compound  symmetry  functional  remark  result  lab value
Ca₃Fe₂N₄  Imm2, orthorhombic  r2SCAN  -  elastic constant (C44) 31.7 GPa; elastic constant (C55) 20.9 GPa; elastic constant (C66) 33.8 GPa  -
HfWCr  Imma, orthorhombic  r2SCAN  -  states at the Fermi level 0.40 per eV per atom  -
KRhRuCl₆  P312, trigonal  r²SCAN+rVV10  -  calculated band gap 1.03 eV  -
Ni₄CuAl₃  P4/mmm, tetragonal  r2SCAN  -  interband ε2 (3 eV) 8.0; interband ε2 (5 eV) 10  -
Rb₂PdS₂  Immm, orthorhombic  r²SCAN+rVV10  -  distance to the next valence band 0.50 eV  -
CaMnCuGe₂  I-4m2, tetragonal  r2SCAN  -  energy of formation -0.45 eV/atom  -
Ba₂ZnTeO₆  Fm-3m, cubic  r2SCAN  -  gap slope with pressure 61.2 meV/GPa; calculated gap slope with log volume -8.11 eV; calculated least direct gap slope with log volume -8.11 eV; hydrostatic bulk modulus 133 GPa  Ba2ZnTeO6 (12-layer polytype, R-3m): bulk modulus = 108 GPa (powder, synchrotron X-ray diffraction in a diamond anvil cell with neon)
SrLaMg₂  P4/mmm, tetragonal  r2SCAN  -  net moment 0.00 μB/atom  -
Mg₂Ru₅GeB₂  P4/mbm, tetragonal  r2SCAN  -  mean Bader basin volume (Mg) 5.2 Å³; mean Bader basin volume (Ru) 17.6 Å³; mean Bader basin volume (Ge) 12.8 Å³; mean Bader basin volume (B) 7.9 Å³  -
Ta₃WMo₂  P4/mmm, tetragonal  r2SCAN  -  energy of formation -0.17 eV/atom  -
C2H8N10O2  P21/c  r2SCAN  -  r2SCAN gap without the coupling 3.37 eV  -
Na₂CaGe₆O₁₄  C2, monoclinic  r2SCAN  -  quadrupole coupling size (Ca) 3.51 MHz; highest NQR line (Ca) 0.719 MHz  -
LiBiNpS₄  Imma, orthorhombic  r²SCAN+rVV10  -  hole mass (along c) 0.60 m_e; hole mass (along b) 0.68 m_e; hole mass (along a) 1.4 m_e  -
BaSr₂  R-3m, rhombohedral  r2SCAN  -  unscreened plasma energy of free electrons 1.74 eV; lowest plasmon 4.82 eV; width of clear window above plasmon 0.00 eV; plasmonic quality −ε1/ε2 at 633 nm 0.51; sunlight absorbed by an opaque piece 44 %; daylight through a 10 nm film 45 %  -
PtCuZn₄  C2/m, monoclinic  r2SCAN  -  elastic constant (C46) -0.6 GPa  -
titanium diselenide  R-3m, rhombohedral  r²SCAN+rVV10  -  colour CIELAB (L*) 63; colour CIELAB (a*) 18; colour CIELAB (b*) 7; colour CIELAB (C*) 19  -
NbV₆Sn₆  P6/mmm, hexagonal  r2SCAN  -  calculated band gap 0.00 eV  -
GdCoSi₃  I4mm, tetragonal  r2SCAN  -  absorption of a small sphere in water (400 to 700 nm) 12 μm²/μm³; absorption of a small sphere in water (700 to 1350 nm) 3.9 μm²/μm³  -
ZnNiTe  R3m, rhombohedral  r²SCAN+rVV10  -  interband ε2 (0.5 eV) 19; interband ε2 (0.75 eV) 23; interband ε2 (1 eV) 7.7; interband ε2 (1.25 eV) 4.7; interband ε2 (1.5 eV) 8.7; interband ε2 (2 eV) 13  -
AuIn₂Te  R-3m, rhombohedral  r²SCAN+rVV10  -  electrons per atom (filled shells, Au 5d) 9.6; band centre from the Fermi level (filled shells, Au 5d) -4.67 eV; electrons per atom (filled shells, In 5s) 1.4; band centre from the Fermi level (filled shells, In 5s) -4.85 eV; electrons per atom (filled shells, In 5p) 1.7; electrons per atom (filled shells, Te 5s) 1.7  -
Cu₃RhF₉  Cc, monoclinic  r2SCAN  -  bulk over shear modulus 2.37; longitudinal sound speed 3.62 km/s; transverse sound speed 1.88 km/s; mean sound speed 2.10 km/s; Debye temperature 269 K; minimum lattice thermal conductivity 0.76 W/(m K)  -
ScZr₂Ag  Cm, monoclinic  r2SCAN  -  unscreened plasma energy of free electrons 2.59 eV; least unscreened plasma energy over polarisations 2.21 eV; lowest plasmon 13.56 eV; plasmonic quality −ε1/ε2 at 633 nm 0.16; sunlight absorbed by an opaque piece 39 %; daylight through a 10 nm film 21 %  -
C₁₇H₁₄O₅S  P-1, triclinic  r²SCAN+rVV10 shifted to the HSE06 gap  -  onset of direct absorption at 1 per μm 3.83 eV; calculated onset above band gap 0.12 eV; onset of direct absorption at 10 per μm 3.83 eV; direct absorption at 589 nm 0.00 per μm; efficiency of an ideal solar cell 0.5 μm thick by direct absorption 0.2 %  -
AgSn2TeSe3  R-3m  r²SCAN+rVV10  -  energy of formation -0.29 eV/atom  -
La₄AuAl₃  P4/mmm, tetragonal  r2SCAN  metallic, and in good metals electrons carry most of the heat  bulk over shear modulus 2.90; longitudinal sound speed 3.54 km/s; transverse sound speed 1.72 km/s; mean sound speed 1.93 km/s; Debye temperature 191 K; minimum lattice thermal conductivity 0.43 W/(m K)  -
AuSn₅P₄  I4/mmm, tetragonal  r2SCAN  -  mean Bader charge (Au) -0.78 e; mean Bader charge (Sn) 0.89 e; mean Bader charge (P) -0.92 e  -
Fe₅Al  C2/m, monoclinic  r2SCAN  -  net moment 2.06 μB/atom  -
SrNi2Sn2  Fddd  r2SCAN  -  field gradient Vzz (Sr) -4.79 ×10²¹ V/m²; field gradient's asymmetry (Sr) 0.04; quadrupole coupling size (Sr) 35.3 MHz; highest NQR line (Sr) 5.88 MHz; field gradient Vzz (Ni) 1.79 ×10²¹ V/m²; field gradient's asymmetry (Ni) 0.57  -
Sc₃Ag₄Ge₄  Immm, orthorhombic  r2SCAN  -  volume 18.5 Å³/atom  -
Ta₅Ga₃B  P6₃/mcm, hexagonal  r2SCAN  -  quadrupole coupling size (B) 0.574 MHz; highest NQR line (B) 0.287 MHz  -
TiIrSi  P-62m, hexagonal  r2SCAN  -  states at Fermi level with spin-orbit coupling 0.59 per eV per atom; cohesive energy with spin-orbit coupling 6.26 eV/atom  -
LaYZn2Ge2  P63/mmc  r2SCAN  -  elastic constant (C11) 166 GPa; elastic constant (C12) 45.6 GPa; elastic constant (C13) 49.3 GPa; elastic constant (C33) 112 GPa; elastic constant (C44) 67.9 GPa  -